{"formula": "hexagonal close-packed La", "case": "+1.2% uniaxial strain along [11-20]", "xc": "DFT (PBEsol)", "DOS near E_F (about ±0.2 eV) [states/eV per atom]": 1.829, "mean magnitude of the group velocity on the Fermi surface [10⁵ m/s]": 3.559, "ΔE vs. the undeformed cell [meV/atom]": 0.394, "σ_uniaxial (tensile > 0) [GPa]": 0.398}
{"formula": "InGaPAs", "sg": "P3m1", "xc": "DFT (PBE)", "a [Å]": 4.125, "cell parameter along the c axis [Å]": 13.65, "crystallographic density D_x [g/cm^3]": 4.798, "mean nearest-neighbour (NN) spacing [Å]": 2.498, "minimum first-shell distance around In [Å]": 2.551, "first-shell In bond distance (max.) [Å]": 2.676}
{"formula": "HfMoN2", "sg": "C2/m", "xc": "WC", "DOS near E_F (about ±0.2 eV) [states/eV per atom]": 0.248}
{"formula": "CoFe", "sg": "Pm-3m", "case": "+2% uniaxial strain along [111]", "xc": "RPBE", "remark": "doubtful", "mean magnitude of the group velocity on the Fermi surface [10⁵ m/s]": 3.842}
{"formula": "beta-Zr", "xc": "r2SCAN meta-GGA", "DOS near E_F (about ±0.2 eV) [states/eV per atom]": 1.736, "mean magnitude of the group velocity on the Fermi surface [10⁵ m/s]": 4.009}
{"formula": "Fe2Pt3PdNi2", "sg": "Pmm2", "xc": "MACE-MPA-0 (machine-learned potential)", "remark": "without LO-TO splitting", "ω_max(Γ) [cm-1]": 233}
{"formula": "CdZn2Se3", "sg": "P3m1", "xc": "r2SCAN meta-GGA", "a [Å]": 4.097, "cell parameter along the c axis [Å]": 20.38, "crystallographic density D_x [g/cm^3]": 5.381, "mean nearest-neighbour (NN) spacing [Å]": 2.484, "minimum first-shell distance around Cd [Å]": 2.602, "first-shell Cd bond distance (max.) [Å]": 2.642}
{"formula": "Sn2ZnO3", "sg": "Cmm2", "case": "at 3 GPa", "xc": "PBE+D3(BJ)", "calculated energy gap [eV]": 0.21}
{"formula": "CdZnSe2", "sg": "R3m", "xc": "AM05", "formation enthalpy [eV atom⁻¹]": -0.56}
{"formula": "MgZrO3", "sg": "P4mm", "xc": "PBE+D3(BJ)", "remark": "doubtful", "harmonic average of the effective mass of holes over crystal directions [m0]": 1.661}
{"formula": "Hg4SeTe3", "sg": "P-43m", "xc": "DFT-LDA", "calculated energy gap [eV]": 0.00}
{"formula": "Na3PBr6", "sg": "Fm-3m", "case": "at 1 GPa", "xc": "HSE06 hybrid DFT", "calculated energy gap [eV]": 2.81}
{"formula": "antifluorite Be2C", "xc": "GW (G0W0 from PBEsol)", "calculated energy gap [eV]": 1.95}
{"formula": "SiGe", "sg": "R-3m", "case": "+3% biaxial strain in the (10-10) plane", "xc": "LAK", "remark": "without LO-TO splitting", "ω_max(Γ) [cm-1]": 472, "measured": "Si0.5Ge0.5 (diamond-type random alloy, Fd-3m): highest zone-centre phonon = 490 cm⁻¹ (film, 300 K, Raman scattering)"}
{"formula": "MoReSe4", "sg": "Cm", "case": "-3.6% uniaxial strain along [100], other dimensions held", "xc": "rev-vdW-DF2", "DOS near E_F (about ±0.2 eV) [states/eV per atom]": 0.432, "ΔE vs. the undeformed cell [meV/atom]": 5.043, "σ_uniaxial (tensile > 0) [GPa]": -2.257}
{"formula": "BiTeCl", "case": "isolated sheet, -1.6% uniaxial strain along a shortest lattice vector", "xc": "PBE+D3", "remark": "doubtful", "IP [eV]": 5.91}